{"formula": "SnNiZr4", "sg": "I422", "xc": "DFT (PBEsol)", "cell volume per atom [Å³ per atom]": 20}
{"formula": "NiAgIn4", "sg": "P4/mmm", "xc": "DFT (PBEsol)", "lowest optical phonon frequency at Γ (imaginary shown as negative) [cm-1]": 73.44}
{"formula": "InAuPd", "sg": "Imma", "xc": "HSE06 hybrid DFT", "D(E) averaged from about 0.2 eV below to about 0.2 eV above EF [states/eV per atom]": 0.193, "VRH shear modulus G [GPa]": 38.12, "aggregate Young's modulus Y (VRH) [GPa]": 101.4, "ν_VRH": 0.330, "polycrystalline P-wave velocity [km/s]": 3.681, "aggregate shear-wave velocity VS [km/s]": 1.855}
{"formula": "BiIn2LaTeS3", "sg": "Pm", "xc": "LMBJ", "remark": "doubtful", "reciprocal of the direction-averaged inverse hole effective mass [m_0]": 0.162}
{"formula": "Ru4S3OCl4", "sg": "P3m1", "xc": "rVV10", "lowest optical phonon frequency at Γ (imaginary shown as negative) [cm-1]": 41.58}
{"formula": "c-BN", "expt.": "volume = 5.91 Å³/atom (diffraction)", "xc": "LAK", "cell volume per atom [Å³ per atom]": 6}
{"formula": "La2CN2O2", "sg": "P-3m1", "xc": "SevenNet-0 (machine-learned potential)", "cell volume per atom [Å³ per atom]": 17}
{"formula": "Au2CuAl", "sg": "P4/mmm", "xc": "WC", "remark": "doubtful: it includes the strain energy of another functional's geometry", "formation energy [eV atom⁻¹]": -0.3}
{"formula": "W2Pd2TiHf", "sg": "Imm2", "xc": "HSE12s", "lowest optical phonon frequency at Γ (imaginary shown as negative) [cm-1]": -32.77}
{"formula": "CdHg6S7", "sg": "R3m", "xc": "PBEsol0", "calculated electronic band gap [eV]": 1.1}
{"formula": "Al2PtMo", "sg": "P4/mmm", "case": "-2% biaxial strain in the (001) plane", "xc": "HSEsol+SOC", "cell volume per atom [Å³ per atom]": 14}
{"formula": "MgYB4", "sg": "P6/mmm", "case": "2 + 2 superlattice", "xc": "HISS", "cell volume per atom [Å³ per atom]": 11}
{"formula": "CuS", "sg": "P63mc", "xc": "MACE-MPA-0 (machine-learned potential)", "lowest optical phonon frequency at Γ (imaginary shown as negative) [cm-1]": 26.18}
{"formula": "ReFeNb10", "sg": "I4/mmm", "xc": "r2SCAN meta-GGA", "lowest optical phonon frequency at Γ (imaginary shown as negative) [cm-1]": 72.12}
{"formula": "AgNaSe", "sg": "F-43m", "xc": "PET-OMat-S (machine-learned potential)", "VRH shear modulus G [GPa]": 15.00, "aggregate Young's modulus Y (VRH) [GPa]": 39.59, "c11 [GPa]": 55.30, "c12 [GPa]": 27.19, "c44 [GPa]": 15.67, "ν_VRH": 0.320}
{"formula": "GaCu2BSe4", "sg": "I-4", "xc": "DFT-LDA", "cell volume per atom [Å³ per atom]": 18}
{"formula": "ScAgCd2", "sg": "Fm-3m", "case": "-0.8% biaxial strain in the (111) plane", "xc": "HSE06 hybrid DFT", "lowest optical phonon frequency at Γ (imaginary shown as negative) [cm-1]": 101.1}
{"formula": "HfBaN2", "sg": "P4/nmm", "xc": "PET-OMAD-S (machine-learned potential)", "bulk modulus K [GPa]": 108}
{"formula": "Sc2PtO2", "sg": "I4/mmm", "xc": "WC", "cell volume per atom [Å³ per atom]": 14}
{"formula": "Cu2Ca2SbAs", "sg": "Imma", "xc": "r²SCAN+SOC", "cell volume per atom [Å³ per atom]": 21}
{"formula": "theta-Al2O3", "case": "-1% uniaxial strain along [010]", "xc": "r²SCAN+rVV10", "energy relative to the unstrained structure [meV atom⁻¹]": 1.114, "longitudinal stress in uniaxial tension (+) or compression (−) [GPa]": -3.856}
{"formula": "AuK3S2", "sg": "R-3c", "xc": "DFT (PBEsol)", "remark": "doubtful", "reciprocal of the direction-averaged inverse hole effective mass [m_0]": 3.072}
{"formula": "GaHg2AgTe4", "sg": "I-42m", "case": "+2.4% biaxial strain in the (001) plane", "xc": "DFT (PBEsol)", "remark": "without LO-TO splitting", "highest phonon wavenumber at q = 0 (without LO–TO splitting) [cm-1]": 190}
{"formula": "NaCdCl3", "sg": "Pm-3m", "xc": "DFT (PBEsol)", "remark": "doubtful", "reciprocal of the direction-averaged inverse hole effective mass [m_0]": 0.534}